Crystal	Space group	Case	Method	Remark	Harmonic average of the effective mass of holes over crystal directions [mₑ]	lab value
CTe₂	Pbcn, #60	-	DFT (LDA)	doubtful	0.516	-
ZrS₃	P2₁/m, #11	applied [001]–[010] shear of +6.75%	r2SCAN+D3(BJ)	doubtful	1.099	unstrained ZrS3 (P21/m): hole mass = 0.87 m_e (along b, nano-ARPES)
Zn2PAs3	Cmc21	-	DFT-PBEsol	-	0.119	-
C₇H₇ClO₄	P-1, #2	-	rVV10	doubtful	5.286	-